DFT results

formula	symmetry	case	method	remark	result	measured
anti-bixbyite magnesium nitride	-	Mg-site Fe (Fe_Mg), substituted fraction x = 1/24	HSE06 hybrid DFT	-	substitution energy E_sub 1.31 eV	-
Ni1 Pt1	I41/amd, no. 141	(001) surface, 9.5 Å thick layer	DFT (PBEsol)	-	electronic DOS in a window of about ±0.2 eV centered on the Fermi energy 1.736 states/eV per atom; spin polarization near the Fermi level -43.18 %; largest local spin magnetic moment μ_spin 0.778 Bohr magnetons; orbital magnetic moment μ_L of the most magnetic species 0.012 Bohr magnetons	-
Al2 Mn1	Fddd, no. 70	-	r2SCAN meta-GGA	-	electronic DOS in a window of about ±0.2 eV centered on the Fermi energy 0.616 states/eV per atom; spin polarization near the Fermi level -46.19 %; largest local spin magnetic moment μ_spin 2.745 Bohr magnetons	-
C4 Mo1 Ti1 Zr2	P-1, no. 2	C-site Ge (Ge_C) (next to 2 Mo, 1 Ti and 3 Zr), substituted fraction x = 1/16	r2SCAN meta-GGA	-	electronic DOS in a window of about ±0.4 eV centered on the Fermi energy 0.300 states/eV per atom	-
Ag1 In1 Pt6	P4/mmm, no. 123	Ag-site Li (Li_Ag), substituted fraction x = 1/4	DFT (PBEsol)	-	electronic DOS in a window of about ±0.4 eV centered on the Fermi energy 0.800 states/eV per atom	-
Al5 Cu1	P-3m1, no. 164	neutral Cu antisite on the Al site (Cu_Al) (site 3 of 3), 24-atom simulation cell, Cu-rich chemical potentials	MACE-MPA-0 (machine-learned potential)	-	defect formation energy -0.11 eV	-
La2IrGe3	P6/mmm	Cu substituting for Ir, 1 in 4	DFT (PBEsol)	-	electronic DOS in a window of about ±0.4 eV centered on the Fermi energy 0.458 states/eV per atom	-
Sr5Ca	P-62m	-	r2SCAN meta-GGA	-	c33 31.66 GPa; c44 5.87 GPa; Poisson's ratio (Hill) 0.273; isotropic aggregate V_P 2.996 km/s; v_t (polycrystal) 1.673 km/s; θ_D from the mean sound velocity 146.3 K	-
LiScF4 (lithium scandium tetrafluoride)	I41/a, no. 88	(001) surface, 10.0 Å thick layer	HSE06 hybrid DFT	-	theoretical electronic band gap 8.50 eV	-
Y2BiO2	I4/mmm	Zn substituting for Bi, 1 in 5	r2SCAN meta-GGA	-	substitution energy E_sub 1.71 eV	-
Hf1 Pd1 Zn2	F-43m, no. 216	neutral Zn-site vacancy (V_Zn) (next to 4 Pd and 4 Zn), relative to the pure elements, supercell of 32 atoms	PET-OMAD-S (machine-learned potential)	-	defect formation energy 2.03 eV	-
Cd4 Hg1 Se5	R3m, no. 160	(11-20) surface, 8.6 Å thick layer	HSE06 hybrid DFT	-	conduction band minimum below the vacuum level 4.20 eV	-
chalcopyrite zinc tin arsenide	-	Sn-site Zr (Zr_Sn), substituted fraction x = 1/8	r2SCAN meta-GGA	-	cell length a 5.871 Å; unit cell dimension c 11.76 Å; ⟨d_NN⟩ (dopant site, 4-fold coordination) 2.611 Å; change in average atomic volume 0.145 %	-
Mn2As (dimanganese arsenide)	F-43m, no. 216	(110) surface, 5.8 Å thick layer	DFT (PBEsol)	doubtful	mean nearest-neighbor separation 2.354 Å; film thickness measured between the outermost atomic centers 4.210 Å; shortest interatomic contact 2.302 Å	-
Sc2Pd8Te	P4/mmm	neutral H interstitial, 33-atom cell	r2SCAN meta-GGA	-	largest atomic shift in the host crystal 0.091 Å	-
C3 Nb2 V1 W1	R3m, no. 160	(11-20) surface, 7.7 Å thick layer	DFT (PBEsol)	-	surface formation energy 3.23 J m⁻²	-
Cs2SnCl6 (cesium hexachlorostannate)	P-3m1, no. 164	(10-10) surface, 18.7 Å thick layer	HSE06 hybrid DFT	-	mean nearest-neighbor separation 2.704 Å; film thickness measured between the outermost atomic centers 16.72 Å; shortest interatomic contact 2.424 Å	-
double perovskite La2NiRuO6	-	-	r2SCAN meta-GGA	-	cell length a 5.537 Å; unit-cell parameter b 5.617 Å; unit cell dimension c 9.609 Å	a = 5.569, b = 5.598 Å (diffraction, on the paper's own axes)
Cu1 Si1 Y1	P4/nmm, no. 129	neutral Si-site vacancy (V_Si), relative to the pure elements, supercell of 24 atoms	optPBE-vdW	doubtful: it includes the strain energy of another functional's geometry	defect formation energy 2.60 eV	-
As1 Sn1 Te3	R3m, no. 160	sheet, thickness of 3 layers	vdW-DF2	-	electronic DOS in a window of about ±0.2 eV centered on the Fermi energy 0.490 states/eV per atom	-
Ga7Te10	R32	Ge substituting for Te (site 1 of 5), 1 in 20	GW (G0W0@PBE)	-	theoretical largest eigenvalue gap in the neighborhood of the Fermi level 0.914 eV	-
MoAl4	I4/m	(110) surface, 9.3 Å film	r2SCAN meta-GGA	-	surface formation energy 1.74 J m⁻²	-
Rh3 W1	P63/mmc, no. 194	Rh-site Si (Si_Rh), substituted fraction x = 1/18	r²SCAN+rVV10	-	electronic DOS in a window of about ±0.4 eV centered on the Fermi energy 0.681 states/eV per atom	-
C4 Mo1 Ta4 V1	P-1, no. 2	Ta-site W (W_Ta) (site 2 of 2), substituted fraction x = 1/12	r2SCAN meta-GGA	-	substitution energy E_sub 1.10 eV	-